Simulation summary

zinc-blende indium monophosphide in F-43m, -2% biaxial strain parallel to (110) by r2SCAN0 -> V/N 24.6 Å³/atom; vs measured: unstrained InP (F-43m): volume 25.41 Å³/atom (diffraction)